Computed values

DFT-PBEsol predicts that rhombohedral LiVOS [R3m, #160] has a ΔHf of -1.64 eV atom⁻¹. rSCAN predicts that a sheet of rhombohedral Hf3SSe5 [R3, #146] (1-layer slab) (remark: doubtful: it includes the strain energy of another functional's geometry) has a ΔHf of -1.59 eV atom⁻¹. r2SCAN+D3(BJ) gives monoclinic Zr2TiSe6 [C2/m, #12] a cell volume per atom of 24.3 A^3/atom. In the lab, TiSi (Pnma) shows a formation enthalpy of -39.2 kcal/mol (298 K). vdW-DF-C09 predicts that FeB-type titanium monosilicide (remark: doubtful: it includes the strain energy of another functional's geometry) has a ΔHf of -0.82 eV atom⁻¹. DFT-r2SCAN gives a neutral V_Al center (next to 4 As) in trigonal Al3As2Sb [P3m1, #156] (24-atom simulation cell) a mean outward relaxation of the nearest neighbours around the defect of -0.084 Å and a maximum change in position of a host atom of 0.118 Å. DFT-PBEsol predicts that monoclinic cadmium carbodiimide [C2/m, #12] has an ε(0) of 11.8. MACE-MPA-0 (machine-learned potential) gives rhombohedral InGaScAlO6 [R3, #146] a cell volume per atom of 10.8 A^3/atom. HSE06@PBE gives a (001) film of CaCl2 (about 10 Å thick, with Sr for the outermost Ca) a theoretical electronic band gap of 5.97 eV. DFT-HSE06 predicts that a sheet of rhombohedral GeSb2Se2Te2 [R3m, #160] (2-layer) (remark: doubtful: the gap is so narrow that the bands may be crossed or inverted) has a theoretical electronic band gap of 0.12 eV. DFT (LDA) gives the (010) surface of orthorhombic TaNb2CN2 [Immm, #71] (6.6 Å slab) a density of states within about 0.2 eV of the Fermi energy of 0.609 states/eV per atom. DFT-PBEsol predicts that the (11-20) surface of trigonal NbWMo [P3m1, #156] (11.2 Å slab) has a surface energy per unit area of 3.08 J/m². DFT-PBEsol predicts that a (010) film of zirconium monosilicide (approx. thickness 8 Å, Sn instead of the outermost Si) has a work function φ of 4.23 eV. LAK gives rhombohedral GeBiSbTe4 [R3m, #160] (remark: doubtful: it includes the strain energy of another functional's geometry) a ΔHf of -0.02 eV atom⁻¹. DFT-PBEsol gives trigonal InGa2P2Sb [P3m1, #156] a density of states within about 0.2 eV of the Fermi energy of 0.158 states/eV per atom. DFT-PBEsol predicts that monoclinic Li3AlGa2O6 [C2/m, #12] has a polycrystalline longitudinal elastic wave velocity vl of 7.494 km/s, a polycrystalline transverse sound velocity of 4.401 km/s and an elastic Debye temperature θD of 709.1 K. DFT-HSE06 predicts that the (11-20) surface of rhombohedral GaAlAsSb [R3m, #160] (6.3 Å slab) has an electron affinity (EA) of 4.72 eV. PET-OMat-S (machine-learned potential) gives the (100) surface of orthorhombic InAl2P2As [Imm2, #44] (4.0 Å slab) a surface energy per unit area of 0.57 J/m². PET-OMat-S (machine-learned potential) predicts that orthorhombic Mn2Co2Al3In [Fmmm, #69] has a polycrystalline transverse sound velocity of 3.054 km/s and an elastic Debye temperature θD of 429.2 K. DFT (LDA) gives a neutral V_Si center (next to 2 Ge and 2 Si) in monoclinic GeSi3 [P2/m, #10] (in the silicon-rich limit, using a cell of 32 atoms) (remark: doubtful: it includes the strain energy of another functional's geometry) a formation energy E_f of 3.34 eV. DFT-PBEsol predicts that the (100) surface of orthorhombic Ni2GeSi [Pmn21, #31] (10.1 Å slab) has a density of states within about 0.2 eV of the Fermi energy of 0.378 states/eV per atom. DFT-PBE gives rhombohedral Zn2Sc3GaO8 [R-3m, #166] a reciprocal of the direction-averaged inverse hole effective mass of 1.464 m0, a G_Hill of 71.30 GPa, an isotropic Young's modulus in the Voigt–Reuss–Hill (VRH) scheme of 184.8 GPa, a maximum zone-centre phonon frequency ω_max of the modelled cell of 618.5 1/cm, an energy of mixing ΔE_mix (reference states: ZnGa2O4 and ZnSc2O4, both in space group Fd-3m) of 22.83 meV per atom and a Poisson's ratio (Voigt–Reuss–Hill average) of 0.296. DFT-PBE predicts that the (110) surface of Heusler Co2FeSi (6.0 Å slab) has a magnetization M of 1.22 μB per atom. PBE+D3(BJ) predicts that an As_Te center (site 4 of 6) in monoclinic BiSb3Te6 [Cm, #8] (substituted fraction x = 1/18) has a substitution energy E_sub of 0.60 eV. MACE-MPA-0 (machine-learned potential) gives a N_O center (next to 2 Ru) in tetragonal Sr2TiRuO6 [P4/mmm, #123] (substituted fraction x = 1/24) a substitution energy E_sub of 2.35 eV. DFT-PBE predicts that a neutral V_Li center in ferroelectric lithium metatantalate (40-atom simulation cell) has a net spin magnetization integrated over the cell of 1 Bohr magnetons and a maximum local spin moment of 0.115 Bohr magnetons. MACE-MPA-0 (machine-learned potential) gives a Ga_Sn center (site 2 of 3) in orthorhombic Sn3Si5 [Amm2, #38] (substituted fraction x = 1/12) a substitution energy E_sub of -0.41 eV. As measured, GaSb (F-43m) has an ionisation energy of 4.91 eV. DFT-PBE gives the (10-10) surface of 2H-gallium(III) antimonide (15.2 Å slab) an IP of 4.45 eV. In experiments on bulk NaNO2 (Imm2), the optical gap is 3.14 eV (293.15 K, optical absorption edge). HSE06@PBE gives the (100) surface of NaNO2 [Imm2] (3.5 Å film) a theoretical electronic band gap of 4.82 eV. HSE06@PBE predicts that tetragonal Ga2AlAs2Sb [I-4m2, #119] has a theoretical electronic band gap of 0.80 eV. PBEsol+D3(BJ) gives Ag5CuSn2 [Pmm2] a density of states within about 0.4 eV of the Fermi energy of 0.265 states/eV per atom. Experimentally, Co2MnSi (Fm-3m) has an ordered moment of 3.57 μB (Heusler, for Mn). DFT-PBEsol gives Heusler Co2MnSi [Fm-3m, #225] a density of states within about 0.2 eV of the Fermi energy of 0.300 states/eV per atom, an average Fermi velocity of 5.189 10⁵ m/s, a degree of spin polarisation around EF of 97.04 % and a maximum local spin moment of 2.932 Bohr magnetons. DFT-PBEsol predicts that a Sr_Rb center in body-centered cubic elemental rubidium (substituted fraction x = 1/32) has a density of states within about 0.4 eV of the Fermi energy of 0.911 states/eV per atom.